At the r2SCAN meta-GGA level, lithium barium uranium sulfide (Li₂Ba₂US₅) (space group No. 12) (at 300 K) shows a lattice thermal conductivity within one 100 nm grain (a) of 1.4 W/(m K), a lattice thermal conductivity within one 100 nm grain (b) of 2.9 W/(m K) and a lattice thermal conductivity within one 100 nm grain (c) of 1.1 W/(m K).
At the r2SCAN meta-GGA level, ErFO (space group No. 166) shows a strongest infrared line of 222 cm-1, a strongest infrared line's intensity of 535 km/mol, a total infrared intensity of 1478 km/mol and a highest polar longitudinal frequency of 592 cm-1.
According to r2SCAN meta-GGA, MgCr2SnSe6 (space group R3) (at 300 K) has a median free path (heat carriers) of 69 nm, a median speed (heat carriers) of 2.4 km/s and a median lifetime (heat carriers) of 24 ps.
At the HSE06 + SOC level, GeHgSe (space group No. 31) shows a undoped Seebeck coefficient (a, 300 K) of -621 μV/K, a undoped Seebeck coefficient (a, 600 K) of -362 μV/K, a undoped Seebeck coefficient (a, 900 K) of -272 μV/K, a undoped Seebeck coefficient (b, 300 K) of 40 μV/K, a undoped Seebeck coefficient (b, 600 K) of 55 μV/K and a undoped Seebeck coefficient (b, 900 K) of 48 μV/K.
According to r2SCAN meta-GGA, barium magnesium oxide (BaMgO₂) (space group No. 63) (at 300 K) has a cubic forces at classical thermal displacements percent of harmonic of 18, a four phonon percent of heat carrying phonons scattering of 14 and a tunnelling percent of conductivity of 4.
According to HSE06 + SOC, p-type conduction in potassium rhenium hydride (K₂ReH₉) (space group No. 189) (remark: The holes are so heavy that they may hop rather than move in bands, which the calculation assumes) has a Seebeck coefficient at 600 K (doping 1e+18 per cm³) of 764 μV/K, a Seebeck coefficient at 600 K (doping 1e+19 per cm³) of 565 μV/K, a Seebeck coefficient at 600 K (doping 1e+20 per cm³) of 367 μV/K and a Seebeck coefficient at 600 K (doping 1e+21 per cm³) of 168 μV/K.
According to r2SCAN meta-GGA, antiperovskite InNSc₃ (space group No. 221) has a zero point swelling of 0.57 % of volume, a volume at 300 K of 17.87 Å³/atom, a density at 300 K of 4.90 g/cm³, a static bulk modulus of 113 GPa, a bulk modulus at 0 K of 110 GPa and a bulk modulus at 300 K of 109 GPa. In the lab, InNSc3 (Pm-3m) shows a volume of 17.60 Å³/atom (diffraction).
According to r2SCAN meta-GGA, barium silver gold sulfide (BaAgAuS₂) (space group No. 67) has a mean longitudinal polar phonon of 20 meV.
At the PBEsol on HSE06 bands level, conduction electrons in wurtzite AlN (space group No. 186) shows a conductivity mass at 300 K of 0.31 m_e, a density of states mass of all valleys at 300 K of 0.31 m_e, an effective density of states at 300 K of 0.42 ×10¹⁹ per cm³, a modelled Seebeck coefficient at 1e18 per cm3 at 300 K of -320 μV/K, an electronic permittivity of 4.00 and a static permittivity of 7.9.
According to r2SCAN meta-GGA, NiGaV3Se8 (space group R3m) (at 600 K) has a frequency below which heat is carried (50%) of 34 cm-1 and a frequency below which heat is carried (90%) of 71 cm-1.
At the r²SCAN + SOC level, AsBi₃S₃ (space group No. 11) (remark: The undoped crystal's own electrons and holes change the coefficient by 10 μV/K or more up to 10¹⁹ per cm³ at 300 K, up to 10²⁰ at 600 K and up to 10²⁰ at 900 K, and the second set's often at heavier doping and lower temperature too. Those values hang on the gap, and on giving electrons and holes the same relaxation time. r2SCAN usually makes a gap too narrow. HSE06 gives these bands a gap of 0.05 eV) shows a undoped Seebeck coefficient (300 K) of 42 μV/K, a undoped Seebeck coefficient (600 K) of 36 μV/K and a undoped Seebeck coefficient (900 K) of 5 μV/K.
According to r²SCAN+U and HSE06, BFeMg₂O₅ (space group No. 55) has a static dielectric constant of 11.0.
At the r²SCAN+U level, CaFeLaO₆Ti (space group No. 7) shows a rms displacement at 298 K (Fe, a) of 0.062 Å, a rms displacement at 298 K (Fe, b) of 0.062 Å, a rms displacement at 298 K (Fe, c) of 0.063 Å, a rms displacement at 298 K (Ti, a) of 0.061 Å, a rms displacement at 298 K (Ti, b) of 0.062 Å and a rms displacement at 298 K (Ti, c) of 0.061 Å.
At the r2SCAN meta-GGA level, scandium rhodium oxide (Sc₃RhO₆) (space group No. 148) (at 300 K) shows a frequency below which heat is carried (50%) of 83 cm-1 and a frequency below which heat is carried (90%) of 191 cm-1.
At the HSE06 + SOC level, rock-salt AsY shows a undoped carriers of each sign (300 K) of 2e+20 per cm³, a undoped carriers of each sign (600 K) of 2.1e+20 per cm³ and a undoped carriers of each sign (900 K) of 2.4e+20 per cm³.
At the r2SCAN meta-GGA level, andalusite (Al₂O₅Si) shows a vibrational free energy (50 K) of 98 meV/atom, a vibrational free energy (100 K) of 97 meV/atom, a vibrational free energy (200 K) of 93 meV/atom, a vibrational free energy (298 K) of 84 meV/atom, a vibrational free energy (600 K) of 26 meV/atom and a vibrational free energy (1000 K) of -101 meV/atom.